formula  space group  method  remark  result  experiment
MnSi2O5  C2/c  DFT-PBEsol  -  maximum atom-resolved spin moment 4.004 μB  -
rock-salt LiF  -  DFT-r2SCAN  -  volume 7.9 Å3/atom  volume = 8.17 Å³/atom (diffraction)
Fe5Co2Ni3  P4/mmm  DFT-r2SCAN  doubtful: it includes the strain energy of another functional's geometry  E_f -0.04 eV atom⁻¹  -
Li4Br3Cl  Pm-3m  DFT (LDA)  doubtful  electron effective mass m* 0.39 m₀  -